DFT results

- zincblende cadmium selenide, at p = 8 GPa: PBEsol calculated electronic band gap 0.66 eV; vs observed: CdSe (zincblende, F-43m) at ambient pressure: band gap = 1.7 eV (300 K)
- ordered InGa0.5Al0.5O3 [Cm], (001)-plane biaxial strain: +3%, cell clamped out of plane: LDA calculated electronic band gap 1.62 eV
- SnO2 [P42/nmc], on the lattice of ZrO2: GW (G0W0@PBEsol) calculated electronic band gap 1.87 eV; vs observed: unstrained SnO2 (tetragonal): band gap = 3.6 eV (bulk value)
- hexagonal InGaO3 [P63/mmc]: HSE06@PBE calculated electronic band gap 3.37 eV; vs observed: InGaO3 (β-Ga2O3 type, C2/m): band gap = 3.3 eV (approximate)
- Ta2O5 [Pbam], +2.25% shear strain between [010] and [100]: HSE06@PBE calculated electronic band gap 4.81 eV; vs observed: unstrained Ta2O5 (phase not stated): band gap = 3.85 eV (crystalline)
- scheelite lanthanum niobate, (001)-plane biaxial strain: +1.5%, cell clamped out of plane: HSE06 (remark: doubtful: the step to a band edge, which was taken from another method's bands, may not hold here) calculated electronic band gap 5.70 eV; vs observed: LaNbO4 (C2/c): optical gap = 4.35 eV (from a fit that allows for excitons, at an unstated temperature, by diffuse reflectance, on a powder)
- InBPSb [R3m], at p = 6 GPa: HSE06@PBE calculated electronic band gap 0.88 eV
- B1 rubidium chloride: PBEsol calculated electronic band gap 4.90 eV; vs observed: band gap = 8.2 eV (NaCl type)
- iron cobalt platinum boride (FeCo2PtB4) [Pm]: PBEsol calculated electronic band gap 0.00 eV
- SnBiSbS4 [R3m]: r2SCAN+SOC calculated electronic band gap 0.00 eV
- lead mercury oxide (PbHgO2) [Pmma]: vdW-DF-cx (remark: doubtful: it relaxed to a cell whose proportions differ from the given one's by over 8%) calculated electronic band gap 0.00 eV
- L10 TiRh, biaxial ε_∥ = +1.2%, (001) plane: r2SCAN calculated electronic band gap 0.00 eV; vs observed: unstrained TiRh (phase not stated): band gap = 0 eV (a metal, no gap)
- B3N2P [Imm2], +0.8% axial strain in the [100] direction: mBJ calculated electronic band gap 1.81 eV
- NiHgSi4 [P4/mmm], at 6 GPa: revTPSS calculated electronic band gap 0.00 eV
- ordered W0.75Mo0.25S0.75Se1.25 [P3m1], biaxial ε_∥ = -1.2%, (0001) plane: PBE+D3(BJ) calculated electronic band gap 0.54 eV
- Ti2V2Si3Ni [Pm]: PBE calculated electronic band gap 0.00 eV
- Ba3SnO4, sheet, +2% uniaxial strain along a shortest lattice vector: HSE06@PBE calculated electronic band gap 1.32 eV
- PbHg3Se2Te2 [Pm]: HSE06@PBE calculated electronic band gap 0.78 eV
- ordered SrTe0.75Se0.25 [Pm-3m]: PBE0@PBE calculated electronic band gap 3.20 eV
- rutile iron(II) fluoride [P4_2/mnm], +2% axial strain in the [100] direction: r2SCAN0 calculated electronic band gap 4.64 eV
- HfSSe [Pm], biaxial ε_∥ = -1.5%, (001) plane: PBE+D3(BJ) (remark: doubtful: the gap is so narrow that the bands may be crossed or inverted) calculated electronic band gap 0.06 eV
- zinc-blende ZnSe [F-43m], +2% uniaxial strain along [111], other dimensions held: GW (G0W0@PBE) calculated electronic band gap 2.22 eV; vs observed: unstrained ZnSe (cubic, F-43m): band gap = 2.8 eV
- CdIn2Se4 [P-42m]: r2SCAN calculated electronic band gap 1.34 eV; vs observed: band gap = 1.61 eV (α, 83 K, indirect, photoconductivity)
- yttrium scandium indium nitride (YSc2InN4) [P2/m], under uniaxial strain of +1% in the [001] direction, other dimensions fixed: r2SCAN calculated electronic band gap 1.20 eV
- Ru-Ir compound Ru4Ir [Cm]: PBEsol calculated electronic band gap 0.00 eV
- Hf4ZrC2N3 [Imm2], -1% biaxial strain in the (001) plane: TPSS calculated electronic band gap 0.00 eV
- Rb2Mg2SbBi [P4mm]: HSE06@PBE calculated electronic band gap 1.22 eV
- PbAs2S4 [Pnma], -2.25% axial strain in the [001] direction: HSE06@PBE calculated electronic band gap 1.34 eV
- LiCa3MgB3N6 [R-3m], biaxial ε_∥ = +2.4%, (0001) plane: HSE06 calculated electronic band gap 3.11 eV
- Ni2In-type Cu2In, at p = 10 GPa: PW91 calculated electronic band gap 0.00 eV
- ordered Ga0.5Al0.5P0.75As0.25 [Amm2], +3.6% shear deformation between [001] and [010]: SCAN calculated electronic band gap 1.53 eV
- GeSnO4 [F-43m]: PBE calculated electronic band gap 1.81 eV